Formula & Symmetry & Case & Method & Remark & Result & measured \\
\hline
tetragonal cesium copper palladium iodide (Cs2CuPdI5) & P4/mmm & (101) face & r2SCAN meta-GGA & - & surface energy 0.06 J m⁻² & - \\
monoclinic Zn7Ni11AlCmO32 & Cm & - & r2SCAN+U & - & density 6.07 g/cm^3; formation energy with respect to competing phases 106 meV/atom & - \\
rhombohedral zinc tantalum nitride (Zn3Ta6N4) & R-3m & - & r2SCAN meta-GGA & - & average volume per atom 12.9 Å³ per atom & - \\
pyrochlore Sc2Si2O7 & Fd-3m & compare: structure & PBEsol against the same structure relaxed again & - & PBEsol energy relative to the lower-energy structure in its trial report 19 meV/atom & - \\
monoclinic zirconium tantalum carbide (Zr5TaC6) & C2/c & - & RPBE & - & hydrogen adsorption energy calculated with the RPBE functional -0.26 eV & - \\
rhombohedral scandium indium iodide (ScInI6) & R3 & - & r2SCAN meta-GGA & - & modulus of rigidity 5 GPa; elastic modulus (E) 13 GPa & - \\
monoclinic CaYNiTaO6 (001) surface & P21 & against: GaAs & band alignment (HSE06, as a correction to r2SCAN+U) & from the mean of two faces 1.5 eV apart; about 0.9 eV more on a face of like energy & minimum carrier injection barrier from GaAs at the lowest-energy surface in HSE06 0.78 eV & - \\
monoclinic InSbO2F4 & P2/c & - & r2SCAN+rVV10 & - & E_f -2.28 eV per atom & - \\
AgAu2ScGa2O6 & C2/m & - & G0W0@r2SCAN (with r2SCAN's spin-orbit coupling added) & - & computed direct QP gap (G₀W₀+SOC) 2.18 eV; computed E_g,dir − E_g (G0W0+SOC) 0.00 eV & - \\
Heusler Pd2ZrAl & - & - & r2SCAN meta-GGA & - & E_f -0.83 eV per atom & - \\
orthorhombic SbAsO4 & C2221 & - & HSE06 hybrid DFT & - & computed bandgap 4.39 eV & - \\
rhombohedral Ga2GeTe4 & R-3m & - & r2SCAN+rVV10 & - & magnetization M 0.00 Bohr magnetons per atom & - \\
triclinic lithium tungsten oxide (Li4WO5) & P-1 & - & HSE06 hybrid DFT & - & computed smallest direct band-gap energy E_g,dir 5.09 eV & band gap 4.12 eV (powder, UV-Vis diffuse reflectance) \\
Cu2AuTaTe4 & P-42m & interstitial H & r2SCAN+rVV10, against HSE06's band edges & - & E_C − E_D 1.02 eV; energy of the defect's acceptor level (E_VBM = 0) 0.57 eV; deepest defect transition level, from the nearer of the VBM and CBM 0.57 eV; ΔE_form(H_i, q = +1) at the VBM 1.44 eV & - \\
rhombohedral Y2Hf2N3F2 (0001) surface & R-3m & - & r2SCAN meta-GGA & - & electron work function 3.13 eV & - \\
double perovskite NaLaMgWO6 & P21 & - & r2SCAN+U & - & modulus of rigidity 74 GPa; elastic modulus (E) 187 GPa & - \\